DFT results

HSE06 gives indium aluminum arsenide (In2Al3As5) in I-4m2 a lowest optical phonon at the zone centre (negative if imaginary) of 51.34 cm⁻¹.

HSE06 predicts that the Au-In compound AuIn5 in P4/mmm has a density of states within about 0.2 eV of the Fermi level of 0.359 states/eV per atom.

PBEsol predicts that beryllium cadmium mercury telluride (Be2CdHgTe4) in I-4 has a formation energy of -0.29 eV per atom.

HISS predicts that the Ba-Pd-Ga compound BaPdGa in P-6m2 (remark: without LO-TO splitting) has a highest zone-center phonon of 168 cm⁻¹.

PBEsol gives manganese platinum bromide (MnPtBr6) in R-3 (remark: not the ground state) a magnetic moment of 0.62 μB per atom.

PBEsol gives AlSiCN in P3m1 (under uniaxial strain of -2.4% in the [11-20] direction) a theoretical band gap of 2.96 eV.

LDA predicts that Bi4Te4I3Cl in Cm has a formation energy of -0.54 eV per atom.

HSE06 gives SrIrZn in Imma a density of states within about 0.2 eV of the Fermi level of 0.379 states/eV per atom.

HSE12s predicts that La2Rh2Ag in P2/m has a lowest optical phonon at the zone centre (negative if imaginary) of 41.01 cm⁻¹.

PET-OMat-S (machine-learned potential) gives the Co-Cu-Al compound Co2Cu2Al in I4/mmm a formation energy of -0.07 eV per atom.

LAK predicts that CuAl2-type iron digermanide (under 9 GPa pressure) has a density of states within about 0.2 eV of the Fermi level of 0.343 states/eV per atom, a spin polarisation near the Fermi level of -12.85 % and a largest spin moment on one atom of 1.865 μB. As measured, FeGe2 (I4/mcm) at ambient pressure has an ordered moment of 1 μB (for Fe, 4.2 K, approximate).

HSE06 gives vanadium molybdenum silicide (VMoSi4) in C2/m (remark: without LO-TO splitting) a highest zone-center phonon of 434 cm⁻¹.

HSE06 predicts that titanium gallium nitride (Ti3GaN) in P4/mbm has a density of states within about 0.4 eV of the Fermi level of 0.552 states/eV per atom.

HSE06 predicts that Ba5Se4Te in I4/m (in the unit cell of Sr5Se4Te) has a theoretical smallest direct gap of 2.255 eV.

PBEsol+D3(BJ) gives beryllium zinc telluride (BeZn3Te4) in P-43m ((111) biaxial strain, ε∥ = +1.5%, ε⊥ = 0) a static dielectric constant of 10.7.

HSE06 gives Ca4NBiTe in Cmcm a theoretical smallest direct gap of 1.725 eV.

DD-r2SCANH gives elpasolite Cs2NaInBr6 a theoretical band gap of 4.64 eV.

LDA predicts that Mg2Zn3SSe4 in R3m (remark: doubtful: it includes the strain energy of another functional's geometry) has a formation energy of -0.89 eV per atom.

PBEsol predicts that Ti2Au2CuZnAl2 in P-4m2 has a volume of 15.2 Å³ per atom.

SevenNet-l3i5 (machine-learned potential) gives beryllium cadmium zinc sulfide (Be2CdZn2S5) in R3m a formation energy of -0.80 eV per atom.

PBEsol predicts that GeSiC in P3m1 (under 6 GPa pressure) has a volume of 13.2 Å³ per atom.

r2SCAN+rVV10 predicts that the Cr-Pd-Ni compound CrPdNi4 in F-43m (remark: not the ground state; doubtful: it includes the strain energy of another functional's geometry) has a formation energy of 0.08 eV per atom.

PBEsol predicts that yttrium titanium carbide (YTiC) in P4/nmm (in the unit cell of YTiO) has a density of states within about 0.2 eV of the Fermi level of 0.874 states/eV per atom.

HSE06 predicts that Cu2HgSiSTe2Se in Cm has a volume of 24.9 Å³ per atom.

HSE06 gives Ba4BiAsO8 in Cmmm (+0.75% uniaxial strain along [100]) a theoretical smallest direct gap of 3.106 eV, an energy relative to the unstrained cell of 0.367 meV/atom and a uniaxial stress, positive in tension of 0.939 GPa.

HSE06 predicts that Zn2Hf2SO5 in P1 has a bulk modulus of 171 GPa.

LDA predicts that Sc3O in P63/mcm (remark: doubtful: the average over energy may be far from the value at the Fermi level itself, and can even change the other way) has a density of states within about 0.2 eV of the Fermi level of 1.074 states/eV per atom.

r2SCAN predicts that MgZn5O6 in P31m has a volume of 11.8 Å³ per atom.

SCAN gives the Zr-Ga compound Zr3Ga in Pm-3n a density of states within about 0.2 eV of the Fermi level of 1.063 states/eV per atom.

r2SCAN predicts that strontium indium oxide (Sr2InO4) in I4/mmm has a lowest optical phonon at the zone centre (negative if imaginary) of 61.72 cm⁻¹.

r2SCAN gives the V-Ni compound VNi2 in I4/mmm a density of states within about 0.4 eV of the Fermi level of 0.674 states/eV per atom and a highest zone-centre vibration of the computed cell of 296.9 cm⁻¹.

HSE06 predicts that strontium orthoplumbate (Sr2PbO4) in Pbam has a density of 6.809 g/cm³, a mean distance to the nearest neighbour of 2.271 Å, a lattice constant a of 6.139 Å, a lattice constant b of 10.15 Å, a lattice constant c of 3.495 Å and a mean distance from Pb to its 6 nearest neighbours of 2.220 Å. In the lab, it shows a = 6.159, b = 10.078, c = 3.502 Å (orthorhombic Pbam, single crystal, single-crystal X-ray diffraction, on the paper's own axes).